First-principles data

According to HSE06, stannite-type Zn₂CuGaSe₄ has a heat of formation of -0.75 eV atom⁻¹. At the r²SCAN level, a Si dopant on an Al site (SiAl) in ordered ZrIn₀.₅Al₀.₅ in I4/mmm (site fraction 1/8) shows a DOS near EF (about ±0.4 eV) of 0.604 states/eV per atom. At the GGA-PBEsol level, CaInClBr2 in Cmcm shows a calculated Eg (direct) of 3.289 eV. According to HSE06, the (010) surface of Al₂BAs₃ in Imm2 (d_slab = 5.7 Å) has a calculated bandgap energy of 0.68 eV. At the OFR2 level, a neutral Mg-on-Pt antisite (site 1 of 4) in Mg2ZrPt9 in P4/mmm (24-atom cell) shows a DOS near EF (about ±0.4 eV) of 0.609 states/eV per atom. At the r²SCAN level, the (110) surface of MgYPdAg in F4̄3m (d_slab = 21.6 Å) shows a surface energy σ of 1.01 J/m^2. At the MS-PBEl level, the (110) surface of Al₂GeTe in I4̄2d (d_slab = 19.0 Å) (remark: doubtful: it includes the strain energy of another functional's geometry) shows a surface energy σ of 0.63 J/m^2. According to rev-vdW-DF2, the (100) surface of ordered In₀.₈Ga₀.₂N in Imm2 (d_slab = 6.9 Å) has a calculated bandgap energy of 0.64 eV. In experiments on In0.8Ga0.2N (alloy, P63mc), the band gap is 0.98 eV (film, 10 K, photoluminescence). According to GGA-PBEsol, the (110) surface of TiWB2 in Amm2 (5.5 Å film) has a WF of 4.46 eV. At the r²SCAN+SOC level, TaNbSn in I4mm shows a heat of formation of -0.12 eV atom⁻¹. According to PBEsol+D3(BJ), the (010) surface of In3Ga2AsSb4 in Cm (6.7 Å film) has an E_vac − E_CBM of 4.38 eV. At the N12 level, the (101) surface of FeCo₄Ga₅ in P4/mmm (d_slab = 11.1 Å) shows a magnetic moment of 0.21 μB/atom. According to HSE06, the (110) surface of ordered GeS₀.₅Te₀.₅ in P2₁/m (d_slab = 6.6 Å) has an average distance from each atom to its closest neighbor of 2.551 angstrom, an extent of the slab's atomic coordinates along the surface normal of 6.259 angstrom and a minimum interatomic distance of 2.400 angstrom. At the OFR2 level, WMoIrAg in Pmma shows a calculated bandgap energy of 0.00 eV. According to HSEsol, Cd substituting for Ga (site 7 of 7) in Ti5Ga11 in P4mm (9.09% Cd) has a DOS near EF (about ±0.4 eV) of 0.298 states/eV per atom. At the HISS level, the (100) surface of Ti₂Te₃ in C2/m (d_slab = 12.0 Å) shows an ionization energy of 4.83 eV. At the GGA-PBEsol level, CdAlInO₄ in Imma shows a heat of formation of -1.97 eV atom⁻¹. At the HSE06 level, the (101̄0) surface of TaCrGe in P6̄2m (d_slab = 11.6 Å) (remark: doubtful: it includes the strain energy of another functional's geometry) shows a surface energy σ of 1.68 J/m^2. At the r²SCAN level, a neutral O vacancy in Y3InO in P63/mmc (30-atom cell) shows an average displacement of first-nearest-neighbor atoms away from the defect site of 0.032 angstrom and a greatest distance moved by any host atom of 0.047 angstrom. At the SG4 level, a neutral Rh vacancy (4-fold site) in CaRh2Ge2 in P4/nmm (30-atom cell, from the pure elements) (remark: doubtful: it includes the strain energy of another functional's geometry) shows an E_f of 1.89 eV. According to GGA-PBEsol, Ga₅AlP₅Sb in Pmm2 has a B0 of 78 GPa. According to rMS-RPBEl, Cd substituting for Sb in Sr2Pd4P3Sb in P-4m2 (1 in 4) has a DOS near EF (about ±0.4 eV) of 0.492 states/eV per atom. At the LDA level, CsRbO in R3m (remark: doubtful: it relaxed to a cell whose proportions differ from the given one's by over 8%) shows a volume of 27.8 Å3/atom. At the r²SCAN level, the (110) surface of Y₂NiZn in Fm3̄m (d_slab = 12.1 Å) shows a surface energy σ of 1.12 J/m^2. At the TM level, a Pb dopant on a Ta site (PbTa) in TaW in P4/nmm (site fraction 1/16) (remark: doubtful: it includes the strain energy of another functional's geometry) shows a substitution energy E_sub of 2.28 eV. At the GGA-PBEsol level, the (101) surface of Nb₂Ir₂In in P4/mbm (d_slab = 9.6 Å) shows a WF of 4.09 eV. According to HISS, the (100) surface of Ag₂TlAsS₄ in I222 (d_slab = 10.0 Å) (remark: doubtful: the cells may differ in a second way, such as a distortion that only some of them made, so their differences needn't come from the stated change) has an ionization energy of 6.19 eV. At the OFR2 level, a Cd dopant on a Pt site (CdPt) in Pt₂Si₃ in P6₃/mmc (site fraction 1/12) shows a DOS near EF (about ±0.4 eV) of 0.286 states/eV per atom. At the r²SCAN level, a Se dopant on a Sb site (SeSb) (site 2 of 7) in ordered AlAs₀.₁₂₅Sb₀.₈₇₅ in P3m1 (site fraction 1/21) shows a unit-cell edge length a of 4.313 angstrom, a c-axis lattice parameter of 28.27 angstrom, a mean distance between the dopant and its 4 nearest neighbours of 2.591 angstrom and a volume change per atom of -0.512 %. At the MACE-MPA-0 (machine-learned potential) level, an Ir dopant on a Si site (IrSi) in bismuth orthosilicate in I4̄3d (site fraction 1/6) shows a substitution energy E_sub of 8.70 eV. At the HISS level, a neutral Ta vacancy in TaRu3 in P63/mmc (24-atom cell) shows a DOS near EF (about ±0.4 eV) of 0.779 states/eV per atom. According to GGA-PBEsol, LaRuCoB₂ in I4̄m2 has a B0 of 133 GPa.